Q: What does DFT (PBE) give for fluorite-type SrCl$_2$ (Fm$\bar{3}$m, no. 225)?
A: The atomic volume is 29.0 A^3/atom.
When it is measured, the volume is 28.30 Å³/atom (diffraction).

Q: What does r2SCAN+D4 give for α-WCl$_6$?
A: The a is 6.127 Å and the c is 16.790 Å.
Measurements on it find a = 6.088, c = 16.68 Å (α).

Q: What does PBE0 give for monoclinic NiPS$_3$ (C2/m, no. 12)?
A: The calculated energy band gap is 3.79 eV.
Measurements on NiPS3 (C2/m) find an optical gap of 1.8 eV (roughly, the onset of absorption above weak d–d peaks, between 10 and 400 K, by spectroscopic ellipsometry, on a single crystal).

Q: What does r2SCAN+rVV10 give for Heusler Ru$_2$MnSi (Fm$\bar{3}$m, no. 225)?
A: The cohesive energy per atom is 6.00 eV/atom.

Task: estimate the PBE+D3 result for orthorhombic YbCl$_2$ (Pbca, no. 61).
Answer: ΔH$_f$ -2.42 eV/atom
Experiment gives it a formation enthalpy of -800 kJ/mol (298 K).

Task: estimate the rVV10 result for hexagonal ReB$_2$.
Answer: orientation-averaged shear modulus G 269 GPa, polycrystalline Young's modulus E 634 GPa, Poisson's ratio (polycrystalline average) 0.179, stiffness matrix element C11 629 GPa, stiffness matrix element C12 146 GPa and stiffness matrix element C13 117 GPa
When it is measured, the shear modulus is 276 GPa (polycrystal, 300 K, resonant ultrasound spectroscopy), the Young's modulus is 642 GPa (polycrystal, 300 K, resonant ultrasound spectroscopy), the Poisson's ratio is 0.21 (hexagonal ReB2 type, 295 K, resonant ultrasound spectroscopy), the C11 is 674 GPa (hexagonal ReB2 type, 295 K, resonant ultrasound spectroscopy), the C12 is 192 GPa (hexagonal ReB2 type, 295 K, resonant ultrasound spectroscopy) and the C13 is 185 GPa (295 K, resonant ultrasound spectroscopy).

Task: estimate the optB88-vdW result for ThOTe (P4/nmm).
Answer: ΔH$_f$ -2.81 eV/atom

Task: estimate the r2SCANh result for chalcopyrite ZnGeAs$_2$.
Answer: a 5.664 Å and c 11.174 Å
Experimentally, it has a = 5.672, c = 11.153 Å (chalcopyrite, 298 K).